Computed values

| Formula | Symmetry | System | Method | Remark | Result | expt. |
|---|---|---|---|---|---|---|
| Rb₂CdZrO₄ | I-4, No. 82 | - | optB86b-vdW | - | computed smallest direct gap 3.046 eV | - |
| BaCdAu₂Zn | F222, No. 22 | - | BEEF-vdW | - | volume 26.3 Å³/atom | - |
| ordered SbSeBr₀.₅Cl₀.₅ | Pm, No. 6 | - | r2SCAN+D3(BJ) | - | highest zone-centre vibration of the computed cell 220.2 cm⁻¹; energy of mixing from SbSeCl and SbSeBr in the P3m1 structure 1.246 meV/atom | - |
| SrAg₂Se₂ | P-3m1, No. 164 | - | r2SCAN+D4 | - | hole mass (harmonic mean over directions) 0.309 m_e | - |
| ordered GaP₀.₄As₀.₄Sb₀.₂ | I-4m2, No. 119 | - | r²SCAN | - | formation energy -0.40 eV/atom | - |
| Ba₂Ni₂Pt | P-3m1, No. 164 | - | GGA-PBEsol | - | volume 28.8 Å³/atom | - |
| Cd₄Hg₂STe₅ | P3m1, No. 156 | - | Stillinger-Weber (force field) | - | volume 32.2 Å³/atom | - |
| Lu₄Cu₄O₄SSe₃ | P4mm, No. 99 | - | PET-OMAD-S (machine-learned potential) | doubtful: it relaxed to a cell whose proportions differ from the given one's by over 8% | lowest optical phonon at the zone centre (negative if imaginary) 21.70 cm⁻¹ | - |
| hexagonal MnCoGe | P6₃/mmc, No. 194 | -3% [11-20] uniaxial strain | r²SCAN | - | magnetic moment 1.44 μB/atom | unstrained MnCoGe (Ni2In type, P63/mmc): saturation moment per atom = 0.9 μB |
| Hf₂C | P-3m1, No. 164 | - | r²SCAN | - | volume 16.5 Å³/atom | - |
| Hg5SSe4 | I-4m2 | - | r²SCAN | - | lowest optical phonon at the zone centre (negative if imaginary) 12.98 cm⁻¹ | - |
| Sr₂SF₂ | I4/mmm, No. 139 | - | GGA-PBEsol | - | static dielectric constant 13.5 | - |
| Sr₂IrRhIn₄ | Amm2, No. 38 | - | r2SCAN+rVV10 | - | density of states within about 0.2 eV of the Fermi level 0.490 states/eV per atom | - |
| CaGe2Zn2 | I4/mmm | on the lattice of CaCu2Zn2 | HSE12 | - | computed band gap 0.00 eV | - |
| ordered Sr₁.₅Ca₀.₅AuSb | P-4m2, No. 115 | - | HSE | - | computed band gap 0.71 eV | - |
| ordered Hg₀.₃₇₅Cd₀.₆₂₅S₀.₆₂₅Se₀.₃₇₅ | P3m1, No. 156 | - | PET-MAD-S 1.6 (machine-learned potential) | - | shear modulus (Hill average) 14.21 GPa; Young's modulus (Hill average) 39.20 GPa; elastic constant C11 74.28 GPa; elastic constant C12 47.93 GPa; elastic constant C13 39.65 GPa; elastic constant C33 83.24 GPa | - |
| Nb₃Ta₄Mo | P4/mmm, No. 123 | - | r²SCAN | - | formation energy -0.04 eV/atom | - |
| MgIn₂SeS₃ | P1, No. 1 | +3.6% strain along the [100] axis, no transverse cell relaxation | GGA-PBEsol | - | computed smallest direct gap 1.630 eV | - |
| Pt₃Cd | Cmmm, No. 65 | in the Pt₃In lattice | HSE | - | computed band gap 0.00 eV | - |
| perovskite KZnF₃ | - | - | PET-MAD-S 1.6 (machine-learned potential) | - | mean lattice thermal conductivity at 300 K 3.452 W/(m K); mean lattice thermal conductivity at 300 K with a single isotope of each element 3.464 W/(m K) | thermal conductivity = 5.5 W/(m K) (295 K) |
| TaNbCu3Al3 | P4mm | - | HSE | - | density of states within about 0.2 eV of the Fermi level 0.366 states/eV per atom | - |
| CaLa₃Al₈ | P3m1, No. 156 | - | PET-MAD-S 1.6 (machine-learned potential) | - | bulk modulus 55 GPa | - |
| AcAgOSe | P4/nmm, No. 129 | - | LDA | - | volume 19.8 Å³/atom | - |
| Ga | R-3m, No. 166 | - | GGA-PBEsol | - | volume 22.0 Å³/atom | Ga (Cmcm): volume = 18.63 Å³/atom (220 K, diffraction) |